Calculated properties

BaCdSn2Se4 [C2/m]; DFT (LDA); calculated electronic band gap 0.76 eV
CdZn₂O₃ [Immm, no. 71]; DFT-PBEsol; calculated electronic band gap 0.00 eV
Sr2Sb2O2S3 [C2/m], +1.2% biaxial strain in the (001) plane; DFT-r2SCAN; calculated electronic band gap 1.30 eV [measured: unstrained Sr2Sb2O2S3 (P21/c): band gap = 2.44 eV (powder, diffuse reflectance)]
CdPb₅S₅Se [P3m1, no. 156], uniaxial [0001] strain of +1%; DFT (LDA); calculated electronic band gap 0.41 eV
Na₂H₂ClF₃ [Pm, no. 6], +1.5% (001) biaxial strain; DFT-HSE06; calculated electronic band gap 6.24 eV
AuPdLaCa [Amm2, no. 38], same cell size and shape as CaLaPdCu; HSEsol; calculated electronic band gap 0.00 eV
ZrGeO4 [I41/a]; B1WC; calculated electronic band gap 5.57 eV
AgIrTi₄ [P4/mmm, no. 123], under 8 GPa; PBEsol+DMFT; calculated electronic band gap 0.00 eV
In₃BP₄ [P-4m2, no. 115]; PBEsol+D3; calculated electronic band gap 0.29 eV
CoAuIn3 [P3m1], at 9 GPa; DFT-r2SCAN; calculated electronic band gap 0.00 eV
LuAg2GaS4 [I-4]; HSE12s; calculated electronic band gap 2.87 eV
ordered In₀.₈Ga₀.₂Sb [Imm2, no. 44]; DFT-HSE06; calculated electronic band gap 0.28 eV [measured: In0.8Ga0.2Sb (alloy, F-43m): band gap = 0.23 eV (polycrystal, 300 K, electrical and optical)]
ordered Sn₀.₃₇₅Si₀.₆₂₅ [Cm, no. 8]; LAK; calculated electronic band gap 0.60 eV
Zn₃HgS₃Te [P3m1, no. 156]; BEEF-vdW; calculated electronic band gap 0.00 eV
CaSrSSe [R3m, no. 160]; sX-LDA; calculated electronic band gap 2.71 eV
stannite SnCdCu₂S₄ [I-42m, no. 121], uniaxial [100] strain of +2.4%; mBJ; calculated electronic band gap 0.52 eV [measured: unstrained SnCdCu2S4 (I-42m): band gap = 1.38 eV]